Calculated properties

At the PBEsol level, carbon replacing nitrogen (C_{N}) (site 2 of 6) in InAl5N6 in P3m1 (with 16.7% carbon) (remark: doubtful) shows a calculated widest gap near the Fermi level of 0.868 eV.
At the DSH level, NbOI3 in C2 shows a calculated widest gap near the Fermi level of 1.909 eV and a calculated gap between filled and empty levels of 1.909 eV.
At the PBEsol level, lutetium aluminum garnet (Lu3Al5O12) shows a calculated widest gap near the Fermi level of 4.677 eV and a calculated gap between filled and empty levels of 4.677 eV. When it is measured, the band gap is 7.0 eV (garnet).
According to evGW0@r²SCAN, antifluorite Ca2Sn has a calculated widest gap near the Fermi level of 0.988 eV and a calculated gap between filled and empty levels of 0.988 eV. Measurements on Ca2Sn (Pnma) find a band gap of 0.9 eV (298 K, from conductivity slope or optical absorption edge, not stated which).
At the HLE17 level, lead replacing aluminum (Pb_{Al}) in chalcopyrite AgAlS2 (1-in-8 replacement) shows a calculated widest gap near the Fermi level of 2.005 eV and a calculated gap between filled and empty levels of 0.282 eV. In experiments on undoped AgAlS2 (I-42d), the band gap is 3.13 eV (single crystal, room-temperature gap).
At the HSE06 level, a neutral P-on-Ge antisite in a sheet of GeP (48-atom cell) shows a calculated widest gap near the Fermi level of 1.863 eV and a calculated gap between filled and empty levels of 0.000 eV.
According to HSE06, La6IrO12 in R-3 has a calculated widest gap near the Fermi level of 2.564 eV, a calculated gap between filled and empty levels of 2.232 eV and a largest spin moment on one atom of 1.503 μB.
According to HSE06, gallium replacing germanium (Ga_{Ge}) (site 4 of 9) in SnGe9Si2 in Cm (1-in-27 replacement) has a calculated widest gap near the Fermi level of 0.322 eV and a calculated gap between filled and empty levels of 0.000 eV.
At the r2SCAN level, BaIn2Ir4Sn4 in I-42m shows a calculated widest gap near the Fermi level of 0.251 eV and a calculated gap between filled and empty levels of 0.251 eV.
At the HSE06 level, lead replacing indium (Pb_{In}) in InAl3As4 in Pmm2 (1-in-4 replacement) shows a calculated widest gap near the Fermi level of 0.974 eV and a calculated gap between filled and empty levels of 0.000 eV.
At the LDA level, antimony replacing tellurium (Sb_{Te}) in Ca2TeCl2 in P-3m1 (1-in-6 replacement) (remark: doubtful: the moment doesn't fit the electron count, so bands are partly filled on this k-mesh) shows a calculated widest gap near the Fermi level of 1.805 eV and a calculated gap between filled and empty levels of 0.000 eV.
At the HSE06 level, indium replacing gallium (In_{Ga}) in AgGaSTe in Cc (1-in-8 replacement) shows a calculated widest gap near the Fermi level of 1.508 eV and a calculated gap between filled and empty levels of 1.508 eV.
According to HSE06, In3NP2 in I-4m2 has a calculated widest gap near the Fermi level of 0.327 eV and a calculated gap between filled and empty levels of 0.327 eV.
According to r²SCAN+SOC, a neutral interstitial copper atom (Cu_{i}) in AgTlS in Pnma (24-site supercell) has a calculated widest gap near the Fermi level of 0.621 eV and a calculated gap between filled and empty levels of 0.000 eV.
According to LDA, selenium replacing chlorine (Se_{Cl}) in ThNCl in P4/nmm (1-in-16 replacement) has a calculated widest gap near the Fermi level of 2.272 eV and a calculated gap between filled and empty levels of 0.000 eV. As measured, undoped ThNCl (P4/nmm) has a band gap of 3.79 eV (UV-vis diffuse reflectance).
According to B3PW91, In5AlP3As3 in P1 has a calculated widest gap near the Fermi level of 1.524 eV and a calculated gap between filled and empty levels of 1.524 eV.
At the DD-r²SCANH level, beta-NiB4O7 (remark: doubtful) shows a calculated widest gap near the Fermi level of 6.636 eV.
According to HSE06, Zn4S3Te in Amm2 has a calculated widest gap near the Fermi level of 1.699 eV and a calculated gap between filled and empty levels of 1.699 eV.
According to vdW-DF3-opt1, a 2D sheet of BiSeBr has a calculated widest gap near the Fermi level of 1.537 eV and a calculated gap between filled and empty levels of 1.537 eV.
According to rVV10, melilite-type Sr2MgSi2O7 has a calculated widest gap near the Fermi level of 4.392 eV and a calculated gap between filled and empty levels of 4.392 eV. In the lab, Sr2MgSi2O7 (P-421m) shows an optical gap of 7.0 eV (roughly, between 10 K and room temperature, from the excitation spectra of Eu²⁺).
According to LDA, a neutral cadmium self-interstitial (Cd_{i}) in CdGeTeO6 in P312 (27-site supercell) has a calculated widest gap near the Fermi level of 0.852 eV and a calculated gap between filled and empty levels of 0.588 eV.
According to DD-RSH-CAM, neutral phosphorus on the copper site (P_{Cu}) in K2CuP in Cmcm (32-site supercell) has a calculated widest gap near the Fermi level of 1.824 eV and a calculated gap between filled and empty levels of 1.824 eV.
At the HSE06 level, gallium replacing zinc (Ga_{Zn}) in BeZnSi2As4 in I-4 (1-in-4 replacement) shows a calculated widest gap near the Fermi level of 1.658 eV and a calculated gap between filled and empty levels of 0.000 eV.
According to rVV10, antimony replacing zinc (Sb_{Zn}) in Hg3ZnS4 in P-43m (1-in-4 replacement) has a calculated widest gap near the Fermi level of 0.482 eV and a calculated gap between filled and empty levels of 0.000 eV.
At the HSE06 level, scandium replacing titanium (Sc_{Ti}) in MgLu2TiO6 in P21/c (1-in-4 replacement) (remark: doubtful: the cell isn't fully relaxed) shows a calculated widest gap near the Fermi level of 4.543 eV, a calculated gap between filled and empty levels of 0.455 eV, a net spin moment of the cell of 1 μB and a largest spin moment on one atom of 0.267 μB.
According to r2SCAN, InGaS3 in P61 has a calculated widest gap near the Fermi level of 2.623 eV and a calculated gap between filled and empty levels of 2.623 eV. In the lab, InGaS3 (P61) shows a band gap of 2.73 eV (imaging spectroscopic ellipsometry).
According to DD-RSH-CAM, Mn2GeI6 in P-31m (remark: not the ground state; doubtful: the step to a band edge, which was taken from another method's bands, may not hold here) has a calculated widest gap near the Fermi level of 4.247 eV and a calculated gap between filled and empty levels of 4.247 eV.
At the PBEsol level, La2WO6 in P21/c shows a calculated widest gap near the Fermi level of 3.125 eV and a calculated gap between filled and empty levels of 3.125 eV.
According to DD-RSH-CAM, a neutral sulfur vacancy (V_{S}) (site 3 of 6) in Cd2ZnS3 in Cm (36-site supercell) has a calculated widest gap near the Fermi level of 2.816 eV and a calculated gap between filled and empty levels of 2.816 eV.
According to PBE0, neutral aluminum on the magnesium site (Al_{Mg}) in Mg2Al2Se3Te2 in P-3m1 (36-site supercell) (remark: doubtful) has a calculated widest gap near the Fermi level of 2.134 eV, a net spin moment of the cell of 0.500 μB and a largest spin moment on one atom of 0.026 μB.
According to HSE06, S substituting for Se (next to 3 Be and 1 Mg) in MgBe2Se3 in Cc (2.78% S) (remark: doubtful: the cell may not be fully relaxed) has a calculated widest gap near the Fermi level of 3.528 eV and a calculated gap between filled and empty levels of 3.528 eV.
At the HSE06 level, bismuth replacing mercury (Bi_{Hg}) in SrHgO2 in R-3m (1-in-7 replacement) shows a calculated widest gap near the Fermi level of 1.678 eV, a calculated gap between filled and empty levels of 1.258 eV, a net spin moment of the cell of 1 μB and a largest spin moment on one atom of 0.302 μB.